DFT results

| Formula | Space group | Case | Method | V/N [Å³/atom] | experimental value |
|---|---|---|---|---|---|
| trigonal In2GaAlP4 | P3m1 | - | DFT-PBEsol | 23 | - |
| fluorite-type nickel disilicide | - | (111) biaxial strain, ε = +2% | DFT-PBE | 14 | unstrained NiSi2 (Fm-3m): volume 13.17 Å³/atom (diffraction) |
| orthorhombic Ba2TiSnO6 | Pmm2 | [001] axis strained uniaxially by +0.8% | DFT-r2SCAN | 14 | - |
| tetragonal Ca2BiTaO6 | I4/m | P = 8 GPa | DFT (LDA) | 13 | - |